Computed values

Q: What does r2SCAN meta-GGA give for Ba2K2Te2O9 (P6_3/mmc)?
A: The D_calc is 4.76 g/cc, the E_hull (compound itself excluded from the hull) is -29 meV atom⁻¹ and the cohesive energy (E_coh) is 4.37 eV atom⁻¹.

Task: estimate the r2SCAN+rVV10 result for SrK4I6 (R-3c).
Answer: magnetization M 0.00 Bohr magnetons per atom

Q: What does r2SCAN meta-GGA give for Zr6CN2 (C2/m)?
A: The mean atomic volume is 16.8 Å^3/atom.

Q: What does r2SCAN meta-GGA give for a neutral Pd vacancy defect in BePd2Ti (P4/mmm)?
A: The vacancy-induced change in total magnetic moment is 0.45 Bohr magnetons.

Task: estimate the r2SCAN+rVV10 result for the (011) surface of SnK2O2 (P-1).
Answer: ionisation energy 3.33 eV

Q: What does r2SCAN meta-GGA give for the (130) surface of ThGe2 (Cmcm)?
A: The surface energy per unit area is 0.98 J m-2.

Q: What does r2SCAN meta-GGA give for the (100) surface of GaRhY (Pnma)?
A: The electron work function is 2.80 eV.

Q: What does r2SCAN meta-GGA give for Al5Pd3Y2 (Ibam)?
A: The magnetization M is 0.00 Bohr magnetons per atom.

Q: What does r2SCAN+rVV10 give for NaHg2In2 (I4/mmm)?
A: The mean atomic volume is 26.3 Å^3/atom.

Q: What does GLLB-SC give for Ca2CdTeO6 (P21/c)?
A: The calculated offset of the lowest direct bandgap above the fundamental bandgap with the GLLB-SC functional is 0.00 eV.

Q: What does r2SCAN+rVV10 give for ordered Cd0.5Zn0.5Se (R3m)?
A: The bulk modulus K is 59 GPa.

Task: estimate the HSE06 hybrid DFT result for Al8Zr12N3 (R32).
Answer: calculated band gap 0.00 eV

Task: estimate the r2SCAN meta-GGA result for Fe47GaGe16 (I4/mmm).
Answer: mean atomic volume 12.4 Å^3/atom

Q: What does a search for surface states (r2SCAN) give for ilmenite-type MgGeO3 (R-3)?
A: The calculated total extent of surface states into the band gap is 0.20 eV, the calculated band gap narrowing due to occupied surface states is 0.08 eV and the calculated in-gap extent of unoccupied surface states below the bulk CBM is 0.12 eV.

Q: What does r2SCAN meta-GGA give for TaAgCa2O6 (P2_1/m)?
A: The mean atomic volume is 12.9 Å^3/atom.

Q: What does r2SCAN meta-GGA give for rock-salt LaSb (Fm-3m)?
A: The mean atomic volume is 35.3 Å^3/atom.
As measured, it has a volume of 33.93 Å³/atom (diffraction).

Task: estimate the r2SCAN meta-GGA result for Zr2Sc3C2N2 (R-3m) (NSP calculation).
Answer: mean atomic volume 13.9 Å^3/atom

Q: What does r2SCAN meta-GGA give for PdSi29N40 (P1)?
A: The ΔEf is -1.16 eV atom⁻¹.

Q: What does r2SCAN meta-GGA give for La5Sn2Te2 (Cmce)?
A: The calculated band gap is 0.00 eV.

Task: estimate the r2SCAN+rVV10 result for the (001) surface of SnZnLi2S4 (I-42m).
Answer: surface energy per unit area 0.63 J m-2

Task: estimate the r2SCAN meta-GGA result for RuZr2 (Fd-3m).
Answer: weighted surface energy of the Wulff shape 1.85 J m-2, Wulff shape flatness 1, elongation of the equilibrium crystal habit 1, degree of sphericity of the equilibrium crystal habit 0.99 and E_f of a 5 nm nanoparticle -0.088 eV atom⁻¹

Q: What does r2SCAN meta-GGA give for the (112) surface of PaYO4 (I4_1/amd)?
A: The surface energy per unit area is 0.95 J m-2.

Task: estimate the r2SCAN meta-GGA result for CuPd3Zr2 (P4mm).
Answer: elongation of the equilibrium crystal habit 1.09, Wulff shape flatness 1, fractional area of the dominant set of symmetry-equivalent faces on the Wulff polyhedron 40 %, weighted surface energy of the Wulff shape 1.756 J m-2, E_f of a 5 nm nanoparticle -0.429 eV atom⁻¹ and degree of sphericity of the equilibrium crystal habit 0.92

Task: estimate the DD-r2SCANH with spin-orbit coupling result for CsSbCl4 (C2/m).
Answer: calculated band gap 5.30 eV

Task: estimate the r2SCAN with independent particles and G0W0's gap result for In2SiS3 (P-1) (gap: G0W0, wavelength: 589, thickness: 500).
Answer: difference in optical absorption threshold between polarizations 0.06 eV, absorption coefficient at 589 nm 0.00 per μm, photovoltaic efficiency limit for an absorber thickness of 500 nm 8.0 % and high-frequency dielectric constant ε∞ in the independent-particle approximation 7.37

Q: What does HSE06 hybrid DFT give for MoLaO4 (C2/c)?
A: The calculated minimum direct band gap is 1.44 eV.

Task: estimate the HSE06 with spin-orbit coupling where it matters, over all directions result for Ag2CdSiO4 (I-4).
Answer: conduction-band effective mass 0.35 m_e

Q: What does the study of doping limits (r2SCAN+rVV10, against HSE06's band edges) give for SnHgCu2Te2Se2 (C2)?
A: The n-type doping limit below the conduction band minimum is -0.02 eV, the p-type doping limit relative to the valence band maximum is -0.05 eV and the doping limit (lesser of n-type and p-type) is -0.05 eV.

Q: What does r2SCANh give for Ge8Si15CS48 (P1)?
A: The magnetization M is 0.00 Bohr magnetons per atom.

Q: What does r2SCAN meta-GGA give for AgSmAs2 (Pnma)?
A: The ΔEf is -0.90 eV atom⁻¹.

Task: estimate the r2SCAN+rVV10 result for Zr2Au3Al5 (Cmc21).
Answer: elongation of the equilibrium crystal habit 1.02, Wulff shape flatness 1.047, fractional area of the dominant set of symmetry-equivalent faces on the Wulff polyhedron 23 %, weighted surface energy of the Wulff shape 1.67 J m-2, E_f of a 5 nm nanoparticle -0.348 eV atom⁻¹ and degree of sphericity of the equilibrium crystal habit 0.95

Q: What does RPBE give for the (112) surface of Ga2Cu4Ca (I4/mmm) (remark: relaxed again to a volume 8% larger than its try's)?
A: The RPBE-calculated nitrogen adsorption energy ΔE_N* is 0.65 eV.